{"compound": "In4TeSe2S", "space_group": "P3m1", "method": "r2SCAN+D3(BJ)", "cell volume per atom [Å3/atom]": 30.3}
{"compound": "CrTiCN", "space_group": "Cm", "method": "MACE-MPA-0 (machine-learned potential)", "cell volume per atom [Å3/atom]": 8.8}
{"compound": "HfTe2 (hafnium(IV) telluride)", "space_group": "P-3m1", "method": "vdW-DF-cx", "cell volume per atom [Å3/atom]": 29.8}
{"compound": "In3PAsSb", "space_group": "Cm", "system": "+3% uniaxial strain along [100]", "method": "r2SCAN", "cell volume per atom [Å3/atom]": 30.1}
{"compound": "Ca3Hf3Sn2C2", "space_group": "P-4m2", "method": "PBEsol", "cell volume per atom [Å3/atom]": 20.1}
{"compound": "AgCuAu2Sn2", "space_group": "Immm", "system": "+2% biaxial strain in the (010) plane", "method": "PBE", "cell volume per atom [Å3/atom]": 20.1}
{"compound": "La3FeAl2O9", "space_group": "P4/mmm", "system": "biaxial ε_∥ = +2.4%, (001) plane", "method": "PET-OMat-S (machine-learned potential)", "cell volume per atom [Å3/atom]": 11.7}
{"compound": "Mn2Fe2PdNi3", "space_group": "Pmmm", "system": "+0.75% strain applied along the [010] axis", "method": "PBE", "cell volume per atom [Å3/atom]": 12.5}
{"compound": "B2 AgMg", "space_group": "Pm-3m", "measured": "volume 18.00 Å³/atom (diffraction)", "method": "rSCAN", "cell volume per atom [Å3/atom]": 18.1}
{"compound": "Hf3TiAl2C2", "space_group": "P3m1", "method": "PBEsol", "cell volume per atom [Å3/atom]": 15.6}
{"compound": "monoclinic lithium metaborate", "measured": "volume 9.26 Å³/atom (diffraction)", "method": "PBEsol", "cell volume per atom [Å3/atom]": 9.3}
{"compound": "SnC (tin monocarbide)", "space_group": "P63mc", "system": "+3% strain applied along the [1-100] axis", "method": "PET-OMat-S (machine-learned potential)", "cell volume per atom [Å3/atom]": 16.7}
{"compound": "CrTaO4 (chromium(III) tantalate)", "space_group": "I41md", "system": "biaxial ε_∥ = +0.8%, (110) plane", "method": "CHGNet 0.3.0 (machine-learned potential)", "cell volume per atom [Å3/atom]": 11.4}
{"compound": "CsCl-type ScAg", "measured": "volume 19.86 Å³/atom (diffraction)", "method": "revPBE", "cell volume per atom [Å3/atom]": 20.9}
{"compound": "Pb2ZrTiO6 (lead zirconate titanate 50/50)", "space_group": "P4mm", "system": "+2.25% strain applied along the [110] axis", "method": "PBE", "cell volume per atom [Å3/atom]": 14.3}
{"compound": "Si3Ge2Sn", "space_group": "P3m1", "method": "GFN1-xTB (tight binding)", "cell volume per atom [Å3/atom]": 24.3}